When AlAs (F-43m) is measured, the band gap is 2.17 eV (indirect, approximate). hybrid DFT (HSE06) predicts that zinc-blende aluminum arsenide has a calculated band gap of 2.09 eV.
WC predicts that monoclinic Au2 S3 Sn1 Te1 Zn1 (Cm, monoclinic) has a calculated band gap of 0.00 eV.
MS1 gives monoclinic As6 Ge3 Mg1 Zn2 (C2, monoclinic) a calculated band gap of 0.00 eV.
DFT (r2SCAN) gives tetragonal Cd1 Mg1 Pt2 (I4/mmm, tetragonal) a calculated band gap of 0.00 eV.
DD-RSH-CAM predicts that rhombohedral cesium tantalate (CsTaO3) (R-3, rhombohedral) has a calculated band gap of 7.53 eV.
In experiments on unstrained MgO (Fm-3m), the band gap is 7.7 eV (direct, optical). CAM-B3LYP gives rock-salt magnesium oxide ([001] axis strained uniaxially by -1%) a calculated band gap of 10.02 eV.
hybrid DFT (HSE06) gives MoNi3Al2 (P4/mmm) a calculated band gap of 0.00 eV.
HSEsol gives monoclinic Cl4 In1 Na1 Rb2 (P2/m, monoclinic) a calculated band gap of 3.68 eV.
As measured, PbO2 (β, P42/mnm) has an optical gap of 1.7 eV. DFT (LDA) predicts that pyrite-type PbO2 (Pa-3) has a calculated band gap of 0.00 eV.
DFT (r2SCAN) predicts that monoclinic Ge1 Mg2 Si3 Sr2 Zn2 (C2, monoclinic) has a calculated band gap of 0.00 eV.
hybrid DFT (HSE06) gives tetragonal Ge1 O4 Sn3 (I4mm, tetragonal) a calculated band gap of 0.61 eV.
Measurements on ZnGeP2 (I-42d) find a band gap of 2.0 eV (single crystal, absorption edge and electroreflectance). DFT (LDA) gives chalcopyrite zinc germanium phosphide a calculated band gap of 1.09 eV.
DFT (r2SCAN) predicts that monoclinic calcium metaniobate (CaNb2O6) (C2/m, monoclinic) has a calculated band gap of 4.16 eV.
DFT (LDA) predicts that tetragonal Al1 B4 N5 (I-4m2, tetragonal) (+2% strain along [110], no Poisson relaxation) has a calculated band gap of 3.18 eV.
DFT (r2SCAN) predicts that In4NSbPAs (Cm) (+1.5% uniaxial strain along [010]) has a calculated band gap of 0.00 eV.
PBEsol0+SOC gives Sr2ScTaO6 (I4/m) a calculated band gap of 5.72 eV.